Simulation summary

tetragonal CsSrBi (P4/nmm) (temperature: 300) was studied in Boltzmann equation in PET-MAD, on a structure that the potential relaxed and DFT didn't, where its fractional contribution of the wave-like channel to κph at T = 300 K from the BTE using a machine-learning potential (MLP) equals 3 %, its proportion of heat-carrying phonon scattering due to 4-phonon interactions at 300 K (Peierls-Boltzmann equation, machine-learning force field) equals 11 % and its phonon MFP at 50% of cumulative κL at 300 K from the Boltzmann transport equation with an MLIP equals 11.3 nm.
rhombohedral YBS3 (R32) was studied in r2SCAN+rVV10, where its enthalpy of formation equals -1.32 eV/atom.
cubic RhSi (rhodium silicide) (Pm-3m) was studied in GGA-PBEsol, where its enthalpy of formation equals -0.62 eV/atom. When RhSi (P213) is measured, the formation enthalpy is -122.17 kJ/mol, or -0.63312 eV/atom.
TaVP (Pnma) was studied in r²SCAN, where its volume equals 13.8 Å^3/atom.
hexagonal SrPt3B2 (P6/mmm) was studied in r2SCAN, from the optical spectrum, where its plasma frequency of the Drude term equals 5.11 eV.
orthorhombic LuSe2S (Cmcm) (wavelength: 633, thickness: 10) was studied in r²SCAN, where its b* color value (+ yellow, − blue) equals 13, its C* equals 15, its solar absorptance of a flat surface equals 34 %, its light transmittance τv for a 10-nm-thick layer equals 75 % and its width of the hyperbolic energy window equals 2.69 eV.
cubic BaRu4Sb12 (Im-3) was studied in PBEsol, quasi-harmonic to first order, where its average linear thermal expansion coefficient at 300 K (PBEsol) equals 8.8 ×10⁻⁶ K⁻¹, its PBEsol mean coefficient of linear thermal expansion (CLTE) between 300 and 1000 K equals 9.3 ×10⁻⁶ K⁻¹, its GGA-PBEsol mean Grüneisen coefficient at 300 K equals 1.57 and its αV BT (300 K, PBEsol) equals 2.67 MPa/K.
Within r²SCAN, monoclinic RbSbS2 (C2/c) is found to have a volume of 33.1 Å^3/atom. Measurements on RbSbS2 (P1) find a volume of 29.52 Å³/atom (diffraction).
Within r²SCAN, tetragonal SrCu2P2 (I4/mmm) is found to have a theoretical density of 5.53 g/cc, an energy above the convex hull of competing phases of 23 meV per atom, an atomisation energy per atom of 3.91 eV/atom and an electronic DOS g(EF) of 0.21 per eV per atom.
Within HSE, tetragonal Zn2SiS4 (I-4) is found to have an enthalpy of formation of -0.84 eV/atom.
Within r²SCAN, monoclinic HfZrO4 (HZO) (Pc) is found to have an enthalpy of formation of -3.75 eV/atom.
orthorhombic Li2ZnBr4 (lithium zinc bromide) (Pmn2_1) (wavelength: 1550) was studied in at 1550 nm, r2SCAN carried to HSE06's gap by Miller's rule, where its max. d_eff (phase-matched, λ = 1550 nm) equals 0.09 pm/V, its phase-matched second-harmonic figure of merit d_eff²/n³ at a fundamental wavelength of 1550 nm equals 0.00 pm²/V², its Kurtz–Perry effective NLO coefficient dKP at a fundamental wavelength of 1550 nm equals 0.54 pm/V and its largest nonlinear optical coefficient d at 1550 nm with all waves polarised in the same direction equals 0.97 pm/V.
cubic MgPtSn (F-43m) was studied in DFT-LDA, where its theoretical density equals 9.32 g/cc and its electronic DOS g(EF) equals 0.42 per eV per atom.
Within HSE, alpha-lithium amide is found to have a theoretical smallest direct band-gap energy Eg,dir of 5.08 eV.
tetragonal KMgHF2 (P4/mmm) was studied in HSE, where its theoretical smallest direct band-gap energy Eg,dir equals 7.37 eV.
Within r²SCAN, monoclinic Na5LuW4O16 (C2/m) is found to have a high-frequency dielectric constant ε∞ of 2.84, a lowest optical phonon frequency at Γ of 50 cm^-1 and a highest Γ-point phonon frequency including LO–TO splitting of 1003 cm^-1.
BaAg2SiTe4 (I222) was studied in r2SCAN+rVV10, where its enthalpy of formation equals -0.61 eV/atom.
monoclinic K2PdF4 (potassium tetrafluoropalladate(II)) (C2/m) was studied in an independent-particle absorption spectrum (r2SCAN, shifted to HSE06's gap), where its IPA optical dielectric constant equals 2.33, its Abbe value equals 50.3 and its theoretical offset of the absorption edge above Eg equals 0.09 eV.
CaSn2Sb2Te (P4/nmm) was studied in r²SCAN, where its volume equals 30.2 Å^3/atom.
Within r2SCAN, for the best-conducting or the mean polarisation, cubic ScMgPt2 (Fm-3m) (remark: above a zero of ε1 at 2.88 eV that is too damped to count) is found to have a lowest plasmon energy for the electric field along the most conductive direction or averaged over directions of 11.66 eV.
trigonal TiMo2C2 (P-3m1) was studied in r²SCAN, where its net spin moment equals 0.00 μB/atom.
orthorhombic Y2AlSi2 (Immm) was studied in r²SCAN, where its width of the hyperbolic energy window equals 0.00 eV, its C* equals 2, its L* value equals 76, its CIELAB a* equals -1, its b* color value (+ yellow, − blue) equals 2 and its lowest of the three principal plasma energies equals 3.11 eV.
B2 ruthenium aluminide was studied in r²SCAN, where its theoretical density equals 8.02 g/cc, its energy above the convex hull of competing phases equals -74 meV per atom, its atomisation energy per atom equals 5.66 eV/atom and its electronic DOS g(EF) equals 0.77 per eV per atom. When it is measured, the density is 7.87 g/cm³ (CsCl type (B2), theoretical density).
Within isotropic Eliashberg theory in PBEsol, cubic Cu4CdIn (F-43m) is found to have a Tc (isotropic Migdal–Eliashberg) of 0.2 K.
hexagonal Mo3PTe3 (P6_3/m) (element: Te) was studied in a learned potential, harmonic, on a structure that the potential relaxed and DFT didn't, where its lowest Γ-point optical phonon frequency from a machine-learned potential (negative if imaginary) equals 61 cm^-1, its ω_max(Γ) (MLIP, no LO-TO splitting) equals 400 cm^-1, its lowest cell-doubling zone-boundary phonon frequency (MLIP, imaginary modes shown as negative) equals 33 cm^-1, its largest imaginary phonon frequency from a machine-learning potential (given as negative, 0 if none) equals 0 cm^-1, its maximum phonon frequency (machine-learning potential) equals 410 cm^-1 and its average phonon frequency from a machine-learning interatomic potential equals 177 cm^-1.
chalcopyrite zinc silicon arsenide was studied in TASK, where its theoretical offset of the lowest direct gap above the band gap from the TASK meta-GGA equals 0.00 eV.
AgInSe2 (R-3m) was studied in HSE, where its theoretical smallest direct band-gap energy Eg,dir equals 0.22 eV. Experimentally, AgInSe2 (chalcopyrite, I-42d) has a band gap of 1.22 eV (13 K, optical absorption).
Within HSE, tetragonal BaMgSn (P4/nmm) is found to have a theoretical electronic band gap of 0.00 eV.
orthorhombic ZnBe4S5 (Imm2) (temperature: 900, bands: hse06, carriers: holes, doping: 19) was studied in strained cells' stresses (r2SCAN), where its longitudinal elastic stiffness given to AMSET equals 174 GPa.
rhombohedral AlGeTe (R-3m) was studied in HSE, where its theoretical electronic band gap equals 1.25 eV.
Within r²SCAN, orthorhombic Y2P4O13 (C222_1) is found to have a net spin moment of 0.00 μB/atom.
Tc2RuC (P-6m2) was studied in r²SCAN, where its enthalpy of formation equals -0.04 eV/atom.